trigonal NbSi4C5 in P3m1, no. 156 | MACE-MPA-0 (machine-learned potential) (remark: without LO-TO splitting) | ω_max(Γ) 823 cm-1
trigonal NbMoCN in P3m1, no. 156 | PET-MAD-S 1.6 (machine-learned potential) | volume per atom 10 Å^3/atom
monoclinic VO4 in C2/c, no. 15 | rev-vdW-DF2 | ΔE_f -1.3 eV per atom
orthorhombic YScAlN3 in Imm2, no. 44 | PW91 (remark: doubtful: it includes the strain energy of another functional's geometry) | ΔE_f -1.5 eV per atom
cubic perovskite LaAlO3, +2.4% (111) biaxial strain | PBEsol | volume per atom 11 Å^3/atom; vs experimental value: unstrained LaAlO3 (Pm-3m): volume = 11.11 Å³/atom (diffraction)
orthorhombic CoNiSn2 in Pmm2, no. 25 | PBE | density of states within about 0.2 eV of the Fermi energy 0.571 states/eV per atom | average electron speed at the Fermi level 3.027 10⁵ m/s | electron spin polarization in an energy window around E_F -51.98 % | largest atomic spin magnetic moment 0.525 Bohr magnetons
rhombohedral ordered Mg1.5Zn0.5SnO4 in R-3m, no. 166 | MACE-MPA-0 (machine-learned potential) | ΔE_f -2.2 eV per atom
Zn4S3Se in P3m1, +2.4% shear strain between [0001] and [1-100] | Stillinger-Weber (force field) | ΔE vs. the undeformed cell 1.037 meV atom⁻¹ | shear stress σ_s 0.699 GPa
α-PtO2 in P-3m1, no. 164 | rVV10 | volume per atom 12 Å^3/atom
trigonal Pb2HgSeTe2 in P-3m1, no. 164 | PET-OMat-S (machine-learned potential) | ΔE_f -0.3 eV per atom
Rb3BiSbCl9 in P3m1 | PBE | calculated smallest direct gap 2.844 eV
tetragonal ZrMnAuIn in P4mm, no. 99 | PET-OMat-S (machine-learned potential) | ΔE_f -0.2 eV per atom
orthorhombic Li2TiO3 in Immm, no. 71, [001], [100] shear strain component = +2.25% | PBE | ΔE vs. the undeformed cell 0.428 meV atom⁻¹ | shear stress σ_s 0.722 GPa
orthorhombic IrCu2Al3 in Fmm2, no. 42 | LDA | density of states within about 0.2 eV of the Fermi energy 0.332 states/eV per atom
HfZrN2 in P-3m1 | PBE | density of states within about 0.4 eV of the Fermi energy 0.311 states/eV per atom
tetragonal ordered In0.5Ga0.25Sc0.25N in I-4, no. 82, (100) in-plane biaxial strain of +2.4%, no out-of-plane cell relaxation | PBEsol | electron effective mass m* 0.25 m_e